Simulation summary

formula & space group & method & volume per atom [Å³/atom] & experimental value \\
\hline
La$_{7}$MgInAl$_{7}$O$_{24}$ & P1 & r2SCAN meta-GGA & 11.2 & - \\
TiRh$_{2}$Cu & P4/mmm & r2SCAN+rVV10 & 13.3 & - \\
Sc4CuGa3 & Amm2 & r2SCAN meta-GGA & 19.0 & - \\
Pb$_{2}$O$_{3}$ & P2$_{1}$/c & r2SCAN+rVV10 & 15.3 & volume 15.28 Å³/atom (diffraction) \\
CdGeP$_{2}$ chalcopyrite & - & HSE06 hybrid DFT & 22.5 & volume 22.15 Å³/atom (diffraction) \\
CaLaPd$_{2}$In$_{4}$ & Amm2 & r2SCAN meta-GGA & 23.3 & - \\
LuMn$_{6}$Al$_{6}$ & Imm2 & r2SCAN meta-GGA & 15.3 & - \\
CaPtCd & Pnma & r2SCAN+rVV10 & 21.7 & - \\
tetragonal YSi$_{2}$ & - & r2SCAN+rVV10 & 19.1 & YSi2 (P6/mmm): volume 17.53 Å³/atom (diffraction) \\
K$_{3}$VSe$_{4}$ & I$\bar{4}$2m & r2SCAN+rVV10 & 38.8 & - \\
LiCuFeO4 & Imma & r2SCAN meta-GGA & 10.2 & - \\
Li3Ca2 & R-3m & r2SCAN meta-GGA & 30.3 & - \\
Mo$_{5}$Ge$_{3}$C & P6$_{3}$/mcm & r2SCAN meta-GGA & 14.0 & - \\
K$_{2}$P$_{3}$ & Fmmm & HSE06+D3 & 26.5 & - \\
Ba8Sr7Bi8CdIn8O48 & P1 & HSE06 hybrid DFT & 14.5 & - \\
Sr$_{7}$V$_{4}$Te$_{12}$O$_{41}$ & P$\bar{1}$ & r2SCAN meta-GGA & 16.0 & - \\